First-principles data

Formula & Symmetry & Case & Method & Remark & Result & measured \\
\hline
orthorhombic MgH$_2$ (magnesium hydride) & Imma & initial symmetry C2/m & DFT-PBEsol & - & mass density 0.872 g/cm³; ⟨d$_{NN}$⟩ 1.852 Å; a-axis lattice constant 3.827 Å; b 6.196 Å; c-axis length 8.458 Å; shortest interatomic distance involving Mg 1.806 Å & MgH2 (tetragonal, P42/mnm): density 1.45 g/cm³ (298 K) \\
rhombohedral IrCo intermetallic & R$\bar{3}$m & - & vdW-DF2 & not the ground state; doubtful: it includes the strain energy of another functional's geometry & formation energy from the elements 0.11 eV/atom & - \\
cubic GeTe & Fm-3m & - & rev-vdW-DF2 & - & Voigt–Reuss–Hill shear modulus 39.51 GPa; VRH-averaged elastic modulus E 92.84 GPa; C$_{11}$ 143.6 GPa; C$_{12}$ -0.36 GPa; C$_{44}$ 25.82 GPa & GeTe (R3m): shear modulus 20 GPa (resonant ultrasound spectroscopy at room temperature), Young's modulus 50.9 GPa (resonant ultrasound spectroscopy at room temperature) \\
rhombohedral Os$_2$CdZn$_4$Ga intermetallic & R$\bar{3}$m & - & DFT (LDA) & - & N(E) within ~0.2 eV of E$_F$ 0.355 states/eV per atom & - \\
Mo2V2S7Se & Pm & -3% uniaxial strain along [001] & PBE+D3(BJ) & - & a-axis lattice constant 5.482 Å; b 3.167 Å; c-axis length 11.54 Å; mass density 4.950 g/cm³; ⟨d$_{NN}$⟩ 2.375 Å; min. V–1NN distance 2.338 Å & - \\
monoclinic Y$_2$HgZrO$_6$ (yttrium mercury zirconium oxide) & P2$_1$/c & - & MACE-MPA-0+D3(BJ) (machine-learned potential) & - & B$_0$ 72 GPa & - \\
rutile HfO$_2$ & P4$_2$/mnm & - & DFT-PBEsol & - & mass density 9.394 g/cm³; ⟨d$_{NN}$⟩ 2.079 Å; a-axis lattice constant 4.819 Å; c-axis length 3.204 Å; mean Hf-site bond distance (CN = 6) 2.081 Å & HfO2 (phase not stated): density 10.108 g/cm³ (X-ray diffraction) \\
sillimanite (Al$_2$SiO$_5$) & - & (100)-plane biaxial strain: +1.5% & DFT-PBEsol & - & electron band mass 0.41 m_0 & - \\
hexagonal CrS (chromium sulfide) & P6$_3$/mmc & - & DFT (LDA) & not the ground state & N(E) within ~0.2 eV of E$_F$ 0.928 states/eV per atom; average Fermi velocity 2.887 10⁵ m/s; degree of spin polarisation around E$_F$ 3.15 %; maximum atom-resolved spin moment 1.896 Bohr magnetons & CrS (monoclinic, C2/c): ordered moment 3.4 μB (for Cr, neutron diffraction) \\
monoclinic SiO$_2$ & C2/c & +0.8% [001] uniaxial strain & DFT-r2SCAN & - & theoretical minimum vertical band gap 6.284 eV & unstrained SiO2 (P42/mnm): optical gap 8.75 eV (single crystal, 290 K, optical absorption threshold) \\
tetragonal SrZnO$_2$ (strontium zinc oxide) & P4/mmm & - & DFT-PBE & - & wavenumber of the lowest-lying optical phonon at the Brillouin zone centre (negative if imaginary) -253.3 cm^-1 & - \\
rutile SnO2 & P42/mnm & -1.2% biaxial strain in the (110) plane & r²SCAN+D3(BJ) & - & strain energy per atom 6.258 meV atom⁻¹; mean in-plane stress (negative in compression) -7.141 GPa & - \\